Within PBEsol, ordered Sr2Mg0.5Zn0.5N2 in Cmmm (remark: doubtful: it relaxed to a cell whose proportions differ from the given one's by over 8%) is found to have a shear modulus (Hill average) of 34.68 GPa, a Young's modulus (Hill average) of 89.18 GPa, a highest zone-centre vibration of the computed cell of 682.5 cm⁻¹, an energy of mixing from Sr2ZnN2 and Sr2MgN2 in the I4/mmm structure of 7.580 meV/atom, a Poisson's ratio (Hill average) of 0.286 and a longitudinal speed of sound in a polycrystal of 5.185 km/s.
Within PET-MAD-S 1.6+D3(BJ) (machine-learned potential), the (100) surface of ScInN2 in C2/m (9.7 Å film) is found to have a surface energy of 2.61 J/m².
Measurements on bulk ZnSe (wurtzite, P63mc) find a band gap of 2.8 eV (0 K, direct). wurtzite zinc selenide (10-10) (d_slab = 3.4 Å) was studied in HSEsol, where its theoretical band gap equals 3.34 eV.
Within PBEsol, a 2D sheet of Ta2PdS6 is found to have a density of states within about 0.4 eV of the Fermi level of 0.147 states/eV per atom.
Measurements on Ba0.5Sr0.5TiO3 (alloy, Pm-3m) find an optical gap of 3.96 eV (film). ordered Ba0.5Sr0.5TiO3 in Pmm2 was studied in HSEsol, where its theoretical widest gap near the Fermi level equals 3.299 eV and its theoretical gap between filled and empty levels equals 3.299 eV.
TiPtSi2 (010) in Pmc2_1 (d_slab = 18.7 Å) was studied in PBE, where its density of states within about 0.2 eV of the Fermi level equals 0.554 states/eV per atom.
Ga2AlSb3 (100) in Imm2 (d_slab = 4.3 Å) was studied in PBEsol, where its ionization potential equals 4.96 eV.
In experiments on MoSSe (P3m1), the band gap is 1.96 eV (film, 1 layer, 13 K, scanning tunnelling spectroscopy). Within LDA (VWN), MoSSe in P-6m2 is found to have a theoretical widest gap near the Fermi level of 0.654 eV and a theoretical gap between filled and empty levels of 0.654 eV.
Within LDA, v_In^0 in ordered In0.5Ga0.5S in P-6m2 (32-atom supercell) (remark: doubtful) is found to have a net spin moment of the cell of 0.448 μB and a largest spin moment on one atom of 0.162 μB.
Within PBEsol, a neutral N vacancy (site 4 of 6) in Y3Sc5N8 in Pmm2 (32-atom cell, from the pure elements) is found to have a formation energy of 3.30 eV.
Experimentally, undoped SiC (hexagonal, P63mc) has a band gap of 2.86 eV (single crystal). Within GFN1-xTB (tight binding), a neutral H interstitial in SiC in Amm2 (under +3% of biaxial strain in the (001) plane (on the ordered crystal's own axes), 32-atom cell) is found to have a theoretical widest gap near the Fermi level of 0.954 eV and a theoretical gap between filled and empty levels of 0.000 eV.
Within PBEsol, the (11-20) surface of CoCu in R-3m (6.1 Å film) is found to have a density of states within about 0.2 eV of the Fermi level of 0.961 states/eV per atom, a spin polarisation near the Fermi level of -71.72 % and a largest spin moment on one atom of 1.800 μB.